compound  symmetry  case  theory  remark  highest zone-center phonon frequency [cm⁻¹]  observed
rhombohedral TaLaP2  R-3m, No. 166  -  DFT-PBEsol  without LO-TO splitting  357  -
monoclinic tetradecafluoropentacene (C22F14)  C2/m, No. 12  -  PET-OMAD-S+D3(BJ) (machine-learned potential)  without LO-TO splitting  2240  -
Li2SiO3  Cmc21  +1.2% uniaxial strain along [010]  DFT-PBEsol  without LO-TO splitting  1009  -
Ta2MnIr2NiZn2  P-4m2  -  PET-OMat-S (machine-learned potential)  without LO-TO splitting  239  -
PdAgZnIn  F-43m  -  DFT-PBEsol  without LO-TO splitting  160  -
tetragonal Ni2LaC4  I4_1/amd, No. 141  -  DFT-PBEsol  without LO-TO splitting  757  -
cubic Co2Ta  Fd-3m, No. 227  cell parameters taken from PuCo2  DFT-r2SCAN  doubtful; without LO-TO splitting  291  -
trigonal Zr2TaPb3O9  P-3m1, No. 164  -  MACE-MPA-0 (machine-learned potential)  without LO-TO splitting  732  -
NbInF3  Pm-3m  -  vdW-DF3-opt1  without LO-TO splitting  425  -
alpha-ditantalum carbide  P-3m1, No. 164  -  DFT-PBEsol  without LO-TO splitting  668  -
orthorhombic VGaSe4  Pnc2, No. 30  -  DFT-r2SCAN  without LO-TO splitting  266  -
Rh10HfGe5  Pm  -  PET-OMAD-S (machine-learned potential)  without LO-TO splitting  267  -
Co2Pt2Ni  Imm2  -  PET-OMat-S (machine-learned potential)  without LO-TO splitting  243  -
NiCuF6  R-3  -  MACE-MPA-0 (machine-learned potential)  without LO-TO splitting  441  -
tetragonal Al3NiMn2  P4/mmm, No. 123  -  MACE-MPA-0 (machine-learned potential)  without LO-TO splitting  298  -
Mn5Co6Ge  Immm  -  PET-OMat-S (machine-learned potential)  without LO-TO splitting  287  -
monoclinic HgCoBa2O4  P2/m, No. 10  -  PET-OMat-S (machine-learned potential)  without LO-TO splitting  727  -
rhombohedral C5P4  R3c, No. 161  -  rev-vdW-DF2  without LO-TO splitting  1503  -
Cs2CdSnTeSe3  Cm  -  MACE-MPA-0 (machine-learned potential)  without LO-TO splitting  205  -
cubic NiCoMo2Si2  F-43m, No. 216  -  PET-OMat-S (machine-learned potential)  without LO-TO splitting  334  -
triclinic UBa2Na2O2S4  P-1, No. 2  +1.5% (001) biaxial strain  DFT-PBEsol  without LO-TO splitting  665  -
orthorhombic C5H5Br2N  Pca2_1, No. 29  under 6 GPa  PET-MAD-S 1.6+D3(BJ) (machine-learned potential)  without LO-TO splitting  3282  -
trigonal Cd3CaSe2Te2  P3m1, No. 156  -  PET-MAD-S 1.6+D3(BJ) (machine-learned potential)  without LO-TO splitting  238  -
cubic CuPt4Ti  F-43m, No. 216  -  MACE-MPA-0 (machine-learned potential)  without LO-TO splitting  276  -
rhombohedral COTe  R3m, No. 160  -  optB88-vdW  without LO-TO splitting  1867  -
Co2Cu2Al3  I4mm  -  PET-OMat-S (machine-learned potential)  without LO-TO splitting  355  -
monoclinic C14H10N2  P2_1/c, No. 14  under 1 GPa  rVV10  doubtful: the cell may not be fully relaxed; without LO-TO splitting  3454  -
anti-CdCl2-type dicesium oxide  R-3m, No. 166  +3% equibiaxial strain in (0001), other strain components zero  PET-OMat-S (machine-learned potential)  without LO-TO splitting  243  -
Cs2PbZn2S4  C2/m  -  DFT-PBEsol  without LO-TO splitting  314  -
TaPd7  Fm-3m  -  GFN1-xTB (tight binding)  without LO-TO splitting  215  -
monoclinic ethanenitrile (C2H3N)  P2_1/c, No. 14  -  HSE06+D3(BJ)  without LO-TO splitting  3157  highest zone-centre phonon 3000 cm⁻¹ (81 K, infrared transmission)
tetragonal Al5Co4Ta  P4/mmm, No. 123  -  MACE-MPA-0 (machine-learned potential)  without LO-TO splitting  373  -